Computed values

CHGNet 0.3.0 (machine-learned potential) predicts that a Ti$_2$Nb$_3$N$_5$(0 0 1) slab (space group C2/m) (d$_{slab}$ = 9.7 Å) has a surface energy of 0.77 J/m2. LDA predicts that a Va$_\text{Si}^{0}$ center in Hf$_2$NbSiC$_4$ (space group Pmc2$_1$) (supercell of 32 atoms) has a density of states within about 0.4 eV of the Fermi level of 0.231 states/eV per atom. HSE03 predicts that Pd$_3$In (space group Fmmm) has a theoretical band gap of 0.00 eV. r2SCAN predicts that a Ta$_2$VRu$_5$(1 0 0) slab (space group Pbam) (d$_{slab}$ = 13.3 Å) has a mean distance to the nearest neighbour of 2.504 Å, a distance between the film's outermost nuclei of 12.18 Å and a shortest distance between two atoms of 2.271 Å. HSE06 gives a bismuth indate(1 0 0) slab (space group Pna2$_1$) (d$_{slab}$ = 11.9 Å) a surface energy of 0.79 J/m2. TM predicts that an ordered Mg$_{0.2}$Cd$_{0.8}$S$_{0.6}$Te$_{0.4}$(1 0 0) slab (space group I$\bar{4}$m2) (d$_{slab}$ = 4.3 Å) has an ionization potential of 5.48 eV. SevenNet-l3i5+D3(BJ) (machine-learned potential) predicts that an I$_\text{Te}$ center in ordered W$_{0.75}$Mo$_{0.25}$Se$_{1.5}$Te$_{0.5}$ (space group Pmm2) (1 out of 4) has a substitution energy of 0.02 eV. r2SCAN predicts that monoclinic zirconia has a theoretical smallest direct gap of 4.197 eV. Experiment gives ZrO2 (P21/c) a smallest direct gap of 5.3 eV (monoclinic, electron energy loss spectroscopy). PBEsol gives a Zr$_\text{Ta}$ center in Li$_2$TaBiO$_6$ (space group R3) (1 out of 7) (remark: doubtful: the moment doesn't fit the electron count, so bands are partly filled on this k-mesh) a net spin moment of the cell of 0.888 μB and a largest spin moment on one atom of 0.046 μB. PET-OMat-S (machine-learned potential) predicts that a PtNi$_3$Al$_4$(1 0 0) slab (space group I4/mmm) (d$_{slab}$ = 6.2 Å) has a surface energy of 1.39 J/m2. r2SCAN gives a neutral Sb vacancy (site 2 of 3) in Ca2Rh3CuSb4 (space group P-4m2) (30-atom cell) a mean outward shift of the defect site's first shell of neighbours of -0.031 Å and a largest shift of a host atom of 0.150 Å. TM predicts that the (100) surface of CaNiCN (space group P4/nmm) (8.6 Å film) has a work function of 2.95 eV. BLYP gives the (110) surface of Sr4PbS5 (space group I4/m) (13.3 Å film) an ionization potential of 3.47 eV. HSE06 predicts that AgIn5S4Se4 (space group P-42m) has a theoretical widest gap near the Fermi level of 1.206 eV and a theoretical gap between filled and empty levels of 1.206 eV. r2SCAN predicts that Os substituting for Fe in HfCrFeAl (space group F-43m) (1 in 8) (remark: doubtful) has a lattice constant a of 6.191 Å, a mean distance from the doped site to its 8 nearest neighbours of 2.711 Å and a change in volume per atom of 0.852 %. HSE06 gives Zn$_8$CS$_7$ (space group Cm) (near configuration) (remark: doubtful: it includes the strain energy of another functional's geometry) an interaction energy of the pair (negative for attraction) of 0.210 eV.